Calculated properties

| Compound | Space group | System | Method | Bulk modulus B [GPa] | lab value |
|---|---|---|---|---|---|
| KSnBi | P63mc | - | PBEsol | 21 | - |
| Co5Cu7 | Cmmm | - | EAM (force field) | 131 | - |
| BAl3P2As2 | Cmm2 | - | PET-MAD-S 1.6 (machine-learned potential) | 86 | - |
| HfSTe | F-43m | - | SevenNet-0 (machine-learned potential) | 29 | - |
| CoVAl | I4mm | - | MACE-MPA-0 (machine-learned potential) | 163 | - |
| Sn5C4O | Immm | - | r2SCAN | 147 | - |
| Ni2Co3Pd2 | C2/m | - | MACE-MPA-0 (machine-learned potential) | 188 | - |
| U3Si | I4/mmm | - | PBEsol | 162 | U3Si (I4/mcm): bulk modulus 101.8 GPa |
| Ni5Au2Sb | I4/mmm | constrained to the Ni5Mn2Sb lattice | r2SCAN | 280 | - |
| Lu4NO3 | Pm-3m | - | PBEsol | 171 | - |
| KZnInCl6 | P312 | - | r2SCAN | 21 | - |
| TaNbW6 | Cmmm | - | PBEsol | 291 | - |